TiTa4N6 (space group P6322) by r2SCAN meta-GGA -> E_form -1.47 eV atom⁻¹
triiron tetraoxide (space group Imma, orthorhombic) by r²SCAN+U -> volume per atom 10.7 A^3/atom [experiment: Fe3O4 (Fd-3m): volume 10.57 Å³/atom (diffraction)]
PbLuBi₃Si₃O₁₃ (space group P6₃, hexagonal), temperature: 300 by r2SCAN meta-GGA -> κL along c at 300 K (r2SCAN-BTE) 1.45 W/m-K
Cr₃Al₂Ge₄ (space group C2, monoclinic) by r2SCAN meta-GGA -> bulk modulus B0 95 GPa
TbCu₃FeTi₃O₁₂ (space group R-3, rhombohedral), temperature: 300 by Boltzmann equation in PET-OMat, on a structure that the potential relaxed and DFT didn't -> average phonon broadening relative to mode frequency at 300 K from the BTE with a machine-learning force field 3.93 %, coherence fraction κC/κL at 300 K (MLIP, BTE) 34.00 %, four-phonon scattering rate normalized to the total rate for heat-carrying phonons at 300 K (BTE with MLP force constants) 10.2 %, phonon mean free path at 50% cumulative lattice thermal conductivity at 300 K (BTE, machine-learning potential) 3.2 nm
Sn₃As₄ (space group I-42m, tetragonal) by r²SCAN+rVV10 -> bulk modulus B0 41 GPa
Ti2OBr6 (space group Pa-3) by HSE06 hybrid DFT -> magnetic moment 0.00 μB per atom
Ag₃SbS₄ (space group Pmn2₁, orthorhombic) by r2SCAN meta-GGA -> volume per atom 24.2 A^3/atom
W₂MoTc (space group Fm-3m, cubic) by DFT (PBEsol) -> ρ 15.35 g/cc, E_hull (compound itself excluded from the hull) 35 meV atom⁻¹, DOS at the Fermi level 0.78 per eV per atom
ordered Sr₀.₂₅Ca₀.₇₅Te (space group Pm-3m, cubic) by Meep, on r²SCAN with the gap of HSE06 -> extinction ratio of the wire grid at 248 nm 45.7 dB, wire grid polarizer transmission (248 nm) 41 %
Sc₅Si₂S₃ (space group Cmmm, orthorhombic) by r2SCAN meta-GGA -> electrical resistivity due to phonon scattering at 300 K in the direction of highest conductivity (r²SCAN plus any spin-orbit coupling correction) 23.99 μΩ-cm
beryllium arsenide (space group I-42d, tetragonal) by r²SCAN+rVV10 -> bulk modulus B0 83 GPa
TlSbS2 (space group P21/c) by r²SCAN+rVV10 -> magnetic moment 0.00 μB per atom
BeAl₂GeN₄ (space group I-42m, tetragonal), temperature: 300 by Boltzmann equation in PET-MAD, on a structure that the potential relaxed and DFT didn't -> average lattice thermal conductivity at 300 K from the Boltzmann transport equation with a machine-learned potential 89.43 W/m-K, lattice thermal conductivity along the most conductive direction at 300 K from the Boltzmann transport equation with a machine-learned potential 91.84 W/m-K, lowest directional lattice thermal conductivity at 300 K from the Boltzmann transport equation with a machine-learning interatomic potential 84.59 W/m-K, anisotropy factor κ_lat(max)/κ_lat(min) at T = 300 K from the BTE with MLIP force constants 1.09, κL,avg (300 K, isotopically pure, BTE, MLIP) 98.87 W/m-K, average phonon broadening relative to mode frequency at 300 K from the BTE with a machine-learning force field 0.24 %
chalcopyrite copper thiogallate by r²SCAN+rVV10 -> ρ 4.46 g/cc, E_hull (compound itself excluded from the hull) -69 meV atom⁻¹, atomisation energy per atom 4.03 eV atom⁻¹ [experiment: density 4.35 g/cm³ (gallite, calculated from X-ray cell)]
SbICl₂ (space group P2₁/c, monoclinic) by HSE06+D3 -> frequency of the highest optical mode at Γ calculated with the HSE06 hybrid functional, neglecting LO–TO splitting 334 cm⁻¹, HSE06 IR intensity ratio I_max/ΣI 36 %, IR intensity of the strongest mode (HSE06) 252 km/mol per formula unit, volume-normalized sum of all IR mode intensities calculated with HSE06 5.54 km/mol per Å³, wavenumber of the most intense infrared band calculated with HSE06 290 cm⁻¹